Simulation summary

formula & space group & case & theory & remark & result & measured \\
\hline
ordered Ga₀.₂₅In₀.₅Al₀.₂₅N & I4̄, no. 82 & - & r2SCAN & - & shear modulus (Hill average) 84.05 GPa; Young's modulus (Hill average) 216.4 GPa; elastic constant C11 239.1 GPa; elastic constant C12 136.7 GPa; elastic constant C13 138.8 GPa & - \\
SnMgO₃ & R32, no. 155 & - & PBEsol & without LO-TO splitting & top optical phonon 637 cm-1 & - \\
GaCd₂AgTe₄ & I4̄2m, no. 121 & biaxially strained by +1% in the (001) plane & PBEsol & - & volume 32.1 Å³/atom & - \\
La6Al2O & Fm-3m & +0.75% uniaxial strain along [110] & r2SCAN+SOC & - & volume 29.0 Å³/atom & - \\
CrVO4-type AlPO₄ & - & - & HSE06 & - & calculated band gap 7.32 eV & AlPO4 (phase not stated): optical gap 8.1 eV \\
fcc Pt & - & - & LDA & - & volume 14.7 Å³/atom & volume 15.09 Å³/atom (diffraction) \\
Ge2STe3 & Cm & +0.8% biaxial strain in the (001) plane & rVV10 & doubtful: a label or description may not fit the structure that was computed & lowest optical phonon at the zone centre (negative if imaginary) 45.09 cm⁻¹ & - \\
VZr₅C₆ & P3̄m1, no. 164 & lattice fixed to that of Ta₅VC₆ & HSE06 & - & calculated band gap 0.00 eV & - \\
SnPtRh₂ & P4/mmm, no. 123 & - & PET-OMat-S (machine-learned potential) & - & shear modulus (Hill average) 92.87 GPa; Young's modulus (Hill average) 239.5 GPa; elastic constant C11 282.4 GPa; elastic constant C12 130.2 GPa; elastic constant C13 150.2 GPa; elastic constant C33 279.6 GPa & - \\
Cs2TaOBrCl4 & I4mm & - & RS-DDH & - & calculated band gap 5.10 eV & - \\
NiZnYGe₂ & I4̄m2, no. 119 & - & PBEsol & without LO-TO splitting & top optical phonon 267 cm-1 & - \\
Al₄Fe₅Si & P4/mmm, no. 123 & ε_biax = +3% in the (110) plane, all other strains zero & PBEsol+DMFT & - & largest lasting moment of a d shell in the paramagnet 0.702 μB; largest instantaneous moment of a d shell 1.774 μB; mass enhancement of the quasiparticles 1.719 & - \\
HHgCl3 & P-1 & - & LDA & - & energy of formation -0.73 eV/atom & - \\
ordered Si₁.₅Ge₀.₅C & I4̄m2, no. 119 & biaxially strained by +3% in the (100) plane & r2SCAN & - & lattice constant c 15.12 Å; density 3.700 g/cm³; mean distance to the nearest neighbour 1.995 Å; shortest distance from Ge to its first shell of neighbours 2.317 Å; longest distance from Ge to its first shell of neighbours 2.377 Å; strain normal to the (100) plane -3.375 % & - \\
Heusler AlRu₂Nb & - & - & optB86b-vdW & - & density of states within about 0.2 eV of the Fermi level 0.076 states/eV per atom & - \\
Al₂BAs₃ & I4̄m2, no. 119 & - & rSCAN & - & volume 19.7 Å³/atom & - \\
parascandolaite (MgKF₃) & - & +2.25% shear deformation between [001] and [110] & HSE06 & - & calculated band gap 9.45 eV & - \\
Ca₂O₂Cl₃ & C2/m, no. 12 & uniaxial strain ∥ [100]: -2% & HSE06 & - & density of states within about 0.2 eV of the Fermi level 0.305 states/eV per atom & - \\
LaKGeF₆ & P3, no. 143 & - & PBEsol & - & elastic Debye temperature 290.0 K & - \\
GaAlIn₄P₂As₄ & Cm, no. 8 & biaxially strained by -1.5% in the (001) plane & LMBJ & - & calculated band gap 1.07 eV & - \\
MgCaRb₂F₆ & Fm3̄m, no. 225 & at a pressure of 3 GPa & LDA & - & lowest optical phonon at the zone centre (negative if imaginary) 87.41 cm⁻¹ & - \\
LiSb3O4Cl2 & Amm2 & +3% biaxial strain in the (100) plane & AM05 & - & energy relative to the unstrained cell 9.282 meV/atom; mean in-plane stress, positive in tension 2.954 GPa & - \\
Ga5P3Sb2 & Imm2 & - & HISS & - & calculated band gap 1.21 eV & - \\
Hf₃ScN₄ & Cmmm, no. 65 & lattice fixed to that of ScTi₃N₄ & PBEsol & - & electron-phonon coupling constant λ 0.429; electrons' mean free path at 300 K 12.13 nm & - \\